First-principles data

- CaGaOP in #156: ωB97X theoretical Eg^dir 7.665 eV
- CsLi₂P in #166, in the unit cell of CsLi₂As: r2SCANh theoretical Eg^dir 1.510 eV
- CaF2 in Fm-3m, -0.75% uniaxial strain along [110]: GLLB-SC theoretical Eg^dir 13.24 eV; vs observed: unstrained CaF2 (Fm-3m): smallest direct gap 12.1 eV (far-UV reflectance)
- FHg in #139: HISS theoretical Eg^dir 4.231 eV